DFT results

We ran MACE-MPA-0 (machine-learned potential) on Pd3Al5 (#47) and found that its volume is 14.6 Å³ per atom.

We ran PET-OMat-S (machine-learned potential) on RhBiTe (#198) (at 3 GPa) and found that its volume is 23.3 Å³ per atom.

When high quartz (silica) (-1.2% uniaxial strain along [0001]) is calculated with hybrid DFT (HSE06), the volume is 13.6 Å³ per atom. Experiment gives unstrained SiO2 (P6222) a volume of 13.23 Å³/atom (diffraction).

When CoSc2O (R-3m) (-3% uniaxial strain along [0001]) is calculated with DFT-PBEsol, the volume is 13.1 Å³ per atom.

We ran SevenNet-l3i5 (machine-learned potential) on L12 NpGa3 and found that its volume is 19.5 Å³ per atom.

We ran DFT (r2SCAN) on tricopper antimonide (#221) and found that its volume is 14.5 Å³ per atom.

We ran DFT-PBEsol on MgScNO (Pbcm) (at 3 GPa) and found that its volume is 12.0 Å³ per atom.

When NbMoCN (#156) is calculated with DFT-PBEsol, the volume is 10.5 Å³ per atom.

We ran hybrid DFT (HSE06) on chalcopyrite silver gallium selenide and found that its volume is 25.1 Å³ per atom. Experiment gives it a volume of 24.42 Å³/atom (diffraction).

When PbCd4SSe4 (R3m) is calculated with MACE-MPA-0 (machine-learned potential), the volume is 24.2 Å³ per atom.

We ran DFT (r2SCAN) on Mg3Hg4Se7 (#160) (R3m order with 14% unlike pairs) and found that its volume is 28.2 Å³ per atom.

We ran PET-MAD-S 1.6 (machine-learned potential) on Hf3Zr2TiPd6 (#35) and found that its volume is 18.1 Å³ per atom.

We ran CHGNet 0.3.0 (machine-learned potential) on SrCa2Cr3Ni3P6 (F222) and found that its volume is 16.6 Å³ per atom.

When ordered FeIr2Ga0.5Al0.5 (#123) is calculated with r²SCAN-L, the volume is 13.8 Å³ per atom.

When AgPd2Zn (#225) is calculated with hybrid DFT (HSE06), the volume is 15.3 Å³ per atom.

We ran DFT-PBEsol on Y2FeNiGe4 (#38) and found that its volume is 17.3 Å³ per atom.

When SnZnO2 (#11) (at 15 GPa) is calculated with DFT (LDA), the volume is 12.2 Å³ per atom.

When B2PAs (#156) (-1.2% biaxial strain in the (0001) plane) is calculated with GFN1-xTB (tight binding), the volume is 12.3 Å³ per atom.

When ordered Mg0.5Cd0.5 (#123) is calculated with MACE-MPA-0 (machine-learned potential), the volume is 21.7 Å³ per atom. In the lab, Mg0.5Cd0.5 (Pmma) shows a volume of 21.31 Å³/atom (diffraction).

We ran SevenNet-0 (machine-learned potential) on Na5BiO5 (C2/m) and found that its volume is 14.4 Å³ per atom.

When SrNbNO2 (#46) (at 15 GPa) is calculated with hybrid DFT (HSE06), the volume is 12.3 Å³ per atom.

When MoNiCuAl (#99) (-2% biaxial strain in the (100) plane) is calculated with PET-OMat-S (machine-learned potential), the volume is 12.8 Å³ per atom.

We ran DFT-PBEsol on MoAu4 (#12) (+2% biaxial strain in the (010) plane) and found that its volume is 16.8 Å³ per atom.

When ScGaAl2O6 (#164) is calculated with LAK, the volume is 10.1 Å³ per atom.